First-principles data

[MS-B86bl] (010) orthorhombic YSc2PtGa3Ge2 surface [Amm2], thickness t = 17.8 Å: calculated energy band gap = 0.00 eV
[LDA] tetragonal Ti4IrRh [P4/mmm], neutral Rh_Ir, 24-atom simulation cell, with respect to the elemental phases (remark: doubtful: it includes the strain energy of another functional's geometry): ΔEf = 0.29 eV
[PBEsol+DMFT] (0001) trigonal Pd2TeSe6 surface [P-31m], thickness t = 4.8 Å: calculated energy band gap = 0.38 eV
[r²SCAN+SOC] (100) tetragonal Zr2PtSi2 surface [P4/mbm], thickness t = 6.3 Å: valence band maximum below the vacuum level = 3.78 eV
[optPBE-vdW] Hf2ZrTi3N6 [P3m1]: D(E) averaged from about 0.4 eV below to about 0.4 eV above EF = 0.332 states/eV per atom
[PBEsol] UO2F2, two-dimensional (2D) nanosheet: calculated widest DOS gap near the Fermi level EF = 2.357 eV, calculated gap between the highest occupied and lowest unoccupied levels = 2.357 eV
[MS-B86bl] ZrNbI6 [C2/m]: D(E) averaged from about 0.4 eV below to about 0.4 eV above EF = 0.703 states/eV per atom
[r2SCAN] Ti4V2C3N3 [P3m1], O substituting for N (site 2 of 3), 16.7% O: D(E) averaged from about 0.4 eV below to about 0.4 eV above EF = 0.450 states/eV per atom
[PBEsol] tetragonal SrZn3Ga [I4mm]: D(E) averaged from about 0.4 eV below to about 0.4 eV above EF = 0.439 states/eV per atom
[AK13] orthorhombic AgGaSe2: directionally averaged hole effective mass (harmonic mean) = 0.506 m_e
[optB86b-vdW] Ti2WB2, slab model of the (100) surface, around 9 Å in thickness, indices relative to the ordered structure's axes, outermost Ti exchanged for Zr: workfunction = 3.63 eV
[HSE06] hexagonal K3Bi [P63/mmc]: atomic volume = 45.6 A^3/atom [lab value: volume = 45.17 Å³/atom (diffraction)]
[r²SCAN+SOC] tetragonal BaMg2AuAg [I4mm]: D(E) averaged from about 0.4 eV below to about 0.4 eV above EF = 0.491 states/eV per atom
[PBEsol] monoclinic Na4FeO3 [Cc]: maximum site-projected spin moment = 3.121 Bohr magnetons
[PET-MAD-S 1.6+D3(BJ) (machine-learned potential)] monoclinic AuCoS2 [P2/c], Hg_Au, 1/8 substitution: substitution energy E_sub = 0.11 eV
[PBEsol] tetragonal Ti2IrRh9 [P4/mmm], neutral Ti_Ir, cell size N_atoms = 48: D(E) averaged from about 0.4 eV below to about 0.4 eV above EF = 0.848 states/eV per atom
[r²SCAN+rVV10] Hf4FeSi [P4/mcc], (101) surface, 4.1 Å film: workfunction = 3.82 eV
[SG4] cubic Pd7Te [Fm-3m], neutral Vac_Pd (next to 12 Pd), in the tellurium-rich limit, using a cell of 32 atoms: ΔEf = 1.50 eV
[r2SCAN] pyrite-type PbO2, C_O, 1/16 substitution: cell parameter a = 5.477 Å, ⟨d⟩ from the doped site to its 3 NNs = 2.032 Å, relative change in volume per atom = 6.268 %
[r2SCAN] (101) tetragonal V2Sn surface [I4/mmm], thickness t = 15.2 Å: avg. NN distance rNN = 2.575 Å, vertical distance between the film's topmost and bottommost nuclei = 13.65 Å, shortest nearest-neighbor distance = 2.398 Å
[r2SCAN] tetragonal LaMn12 [I4/mmm] (remark: doubtful): enthalpy of formation = 0.18 eV atom⁻¹
[HSE12s] (010) monoclinic Ba2GeO2Te2 surface [P21/m], thickness t = 12.8 Å: EA = 3.40 eV
[r2SCAN] trigonal TaNbN [P-3m1], Zr_Nb, 1/8 substitution: D(E) averaged from about 0.4 eV below to about 0.4 eV above EF = 0.425 states/eV per atom
[MACE-MPA-0 (machine-learned potential)] Ba2PtInO6 [Fm-3m], P substituting for O, 1 in 24: substitution energy E_sub = 4.65 eV
[optB88-vdW] CrB-type ZrSi, Hf_Zr, 1/12 substitution (remark: doubtful: it includes the strain energy of another functional's geometry): substitution energy E_sub = 0.26 eV
[vdW-DF-C09] orthorhombic Au5In3 [Cmcm], Zn_In (7-fold site), 1/12 substitution: D(E) averaged from about 0.4 eV below to about 0.4 eV above EF = 0.310 states/eV per atom
[r2SCAN] monoclinic SnGeSi5C3 [Cm] (remark: doubtful): excess enthalpy over a mechanical mixture of Cm SnGeSi8 and Cm SnGeC8 = -142.7 meV/atom
[r2SCAN] MnCo5 [Amm2] (remark: doubtful: it includes the strain energy of another functional's geometry): enthalpy of formation = 0.15 eV atom⁻¹
[BEEF-vdW] Li5AuO4 [C2/m], P substituting for O, 1 in 16 (remark: doubtful: it includes the strain energy of another functional's geometry): substitution energy E_sub = 5.09 eV
[LDA] (010) monoclinic CaAl2O4 surface [P21/m], thickness t = 3.8 Å: valence band maximum below the vacuum level = 5.68 eV
[LDA] (100) orthorhombic V5Al surface [Cmmm], thickness t = 6.4 Å (remark: doubtful: it includes the strain energy of another functional's geometry): E_surf = 2.74 J/m^2
[PBEsol] (001) tetragonal Hf2Sn surface [I4/mmm], thickness t = 14.4 Å: workfunction = 3.96 eV